First-principles data

Ca3In2Al (Cmmm), on the lattice of Ca3In2Sn | r2SCAN+rVV10 | DOS within ~0.2 eV of E<sub>F</sub>: 0.423 states/eV per atom
Mg2Cu3In (Cmmm) | BEEF-vdW | mean atomic volume: 16.5 A^3/atom
InCrHf<sub>2</sub> (P4/mmm, #123), uniaxial strain ε = +2.4% along [100] | PET-OMat-S (machine-learned potential) (remark: without LO-TO splitting) | highest-frequency Γ mode without LO–TO splitting: 194 cm-1
zinc-blende GaAs (F-43m), +4.5% uniaxial strain along [001], other dimensions held | r2SCAN | calculated direct band gap: 0.483 eV [lab value: unstrained GaAs (zincblende, F-43m): band gap = 1.42 eV (300 K, spectroscopic ellipsometry)]